Computed values

compound & space group & case & method & remark & result & experiment \\
\hline
rock-salt scandium monoselenide & - & - & PW91 & - & density of states N(E) averaged over approximately E$_F$ ± 0.2 eV 0.596 states/eV per atom; mean magnitude of the group velocity on the Fermi surface 6.614 10⁵ m/s & - \\
Sn$_2$CGe & No. 160 & - & DFT-PBE & - & density of states N(E) averaged over approximately E$_F$ ± 0.2 eV 0.190 states/eV per atom; mean magnitude of the group velocity on the Fermi surface 4.474 10⁵ m/s & - \\
PtLi$_2$ (11-20) surface & No. 191 & 12.5 Å film & DFT-r2SCAN & - & density of states N(E) averaged over approximately E$_F$ ± 0.2 eV 0.236 states/eV per atom & - \\
Ni$_2$PtFe & No. 47 & - & DFT-PBEsol & - & density of states N(E) averaged over approximately E$_F$ ± 0.2 eV 1.082 states/eV per atom; mean magnitude of the group velocity on the Fermi surface 2.644 10⁵ m/s; degree of spin polarisation around E$_F$ -54.93 %; Voigt–Reuss–Hill shear modulus 88.72 GPa; Young's modulus (Voigt–Reuss–Hill average) 236.0 GPa; largest local spin magnetic moment μ$_{spin}$ 2.821 μ_B & - \\
MnSiSb$_2$ (11-20) surface & No. 156 & 4.0 Å film & DFT-PBEsol & - & density of states N(E) averaged over approximately E$_F$ ± 0.2 eV 0.319 states/eV per atom; degree of spin polarisation around E$_F$ 2.03 %; largest local spin magnetic moment μ$_{spin}$ 4.165 μ_B & - \\
GaPd$_2$ (001) surface & No. 62 & 15.6 Å film & r2SCAN+rVV10 & - & density of states N(E) averaged over approximately E$_F$ ± 0.2 eV 0.363 states/eV per atom & - \\
PtNi (100) surface & No. 12 & 4.4 Å film & DFT-PBEsol & - & density of states N(E) averaged over approximately E$_F$ ± 0.2 eV 1.916 states/eV per atom; degree of spin polarisation around E$_F$ -70.06 %; largest local spin magnetic moment μ$_{spin}$ 0.884 μ_B & - \\
Si$_2$CGe & No. 160 & - & revPBE+D3(BJ) & - & density of states N(E) averaged over approximately E$_F$ ± 0.2 eV 0.230 states/eV per atom; mean magnitude of the group velocity on the Fermi surface 8.376 10⁵ m/s & - \\
LiAg2 & - & (001) film, about 14 Å thick ({0001} on the underlying hexagonal axes) & DFT-PBEsol & - & density of states N(E) averaged over approximately E$_F$ ± 0.2 eV 0.300 states/eV per atom & - \\
ScTaRu$_{2}$Si$_{2}$ & Pmn2$_{1}$, orthorhombic & (100) slab, slab thickness = 6.0 Å & r2SCAN+rVV10 & - & density of states N(E) averaged over approximately E$_F$ ± 0.2 eV 0.612 states/eV per atom & - \\
EuS & Fm-3m & - & DFT-PBE & doubtful & density of states N(E) averaged over approximately E$_F$ ± 0.2 eV 0.707 states/eV per atom; degree of spin polarisation around E$_F$ 81.03 % & - \\
C40 vanadium disilicide (0001) surface & - & 4.2 Å film & PW91 & - & density of states N(E) averaged over approximately E$_F$ ± 0.2 eV 0.820 states/eV per atom & - \\
AlCuPt & No. 46 & - & DFT-PBE & - & density of states N(E) averaged over approximately E$_F$ ± 0.2 eV 0.235 states/eV per atom & - \\
MoGeSi (100) surface & No. 107 & 11.4 Å film & DFT-PBEsol & - & density of states N(E) averaged over approximately E$_F$ ± 0.2 eV 0.594 states/eV per atom & - \\
elemental silicon-II (110) surface & - & 11.9 Å film & DFT-PBE & doubtful: the k-mesh, or the interpolation on it, may be too coarse & density of states N(E) averaged over approximately E$_F$ ± 0.2 eV 0.427 states/eV per atom & - \\
Cu$_5$Ni (010) surface & No. 12 & 11.3 Å film & DFT-PBE & - & density of states N(E) averaged over approximately E$_F$ ± 0.2 eV 0.413 states/eV per atom & - \\
B20 PtAl & P213 & (001) surface, 7.3 Å film & DFT-r2SCAN & - & density of states N(E) averaged over approximately E$_F$ ± 0.2 eV 0.320 states/eV per atom & - \\
VAsBr & No. 156 & free-standing 2D crystal, 1 layer & DFT (LDA) & - & density of states N(E) averaged over approximately E$_F$ ± 0.2 eV 0.979 states/eV per atom; degree of spin polarisation around E$_F$ 81.61 %; largest local spin magnetic moment μ$_{spin}$ 1.043 μ_B & - \\
Zn$_2$SrN$_2$ (110) surface & No. 10 & 7.6 Å film & r2SCAN+D3(BJ) & - & density of states N(E) averaged over approximately E$_F$ ± 0.2 eV 0.126 states/eV per atom & - \\
TiNiSi2 & Pmn21 & (100) surface, 3.8 Å film & DFT-r2SCAN & - & density of states N(E) averaged over approximately E$_F$ ± 0.2 eV 0.577 states/eV per atom & - \\
ZrTiSi2 & P21/m & (010) surface, 5.5 Å film & DFT-PBEsol & - & density of states N(E) averaged over approximately E$_F$ ± 0.2 eV 0.541 states/eV per atom & - \\
ordered Ge$_{1.5}$Si$_{1.5}$C (11-20) surface & No. 156 & 5.0 Å film & DFT-PBE & - & density of states N(E) averaged over approximately E$_F$ ± 0.2 eV 0.411 states/eV per atom & - \\
HfPtSi2 & Pmn21 & (100) surface, 8.2 Å film & DFT (LDA) & - & density of states N(E) averaged over approximately E$_F$ ± 0.2 eV 0.395 states/eV per atom & - \\
PdAu & R-3m & (11-20) surface, 7.0 Å film & DFT (LDA) & - & density of states N(E) averaged over approximately E$_F$ ± 0.2 eV 0.789 states/eV per atom & - \\
Heusler ZrCo2Sn & Fm-3m & (110) surface, 8.8 Å film & r2SCAN+rVV10 & - & density of states N(E) averaged over approximately E$_F$ ± 0.2 eV 0.607 states/eV per atom; degree of spin polarisation around E$_F$ -5.58 %; largest local spin magnetic moment μ$_{spin}$ 1.217 μ_B & - \\
Ca2N & R-3m & (10-11) surface, 9.1 Å film & DFT (LDA) & - & density of states N(E) averaged over approximately E$_F$ ± 0.2 eV 0.380 states/eV per atom & - \\
GaRu$_3$ & No. 194 & - & DFT (LDA) & - & density of states N(E) averaged over approximately E$_F$ ± 0.2 eV 1.487 states/eV per atom; largest local spin magnetic moment μ$_{spin}$ 0.000 μ_B & - \\
AlCo$_2$Si$_2$ (11-20) surface & No. 164 & 7.8 Å film & DFT-PBEsol & - & density of states N(E) averaged over approximately E$_F$ ± 0.2 eV 0.544 states/eV per atom & - \\
TiSSe & No. 186 & free-standing 2D crystal, 1 layer & DFT (LDA) & - & density of states N(E) averaged over approximately E$_F$ ± 0.2 eV 0.278 states/eV per atom & - \\
VOCl & Pmmn & - & DFT (LDA) & - & density of states N(E) averaged over approximately E$_F$ ± 0.2 eV 0.942 states/eV per atom; degree of spin polarisation around E$_F$ 100 %; largest local spin magnetic moment μ$_{spin}$ 2.105 μ_B & ordered moment 1.3 μB (for V, 2 K, neutron powder diffraction) \\
TiNbO4 & Cmmm & (100) surface, 9.9 Å film & DFT (LDA) & - & density of states N(E) averaged over approximately E$_F$ ± 0.2 eV 0.443 states/eV per atom & - \\
2H-tantalum disulphide & - & - & DFT (LDA) & - & density of states N(E) averaged over approximately E$_F$ ± 0.2 eV 0.751 states/eV per atom & - \\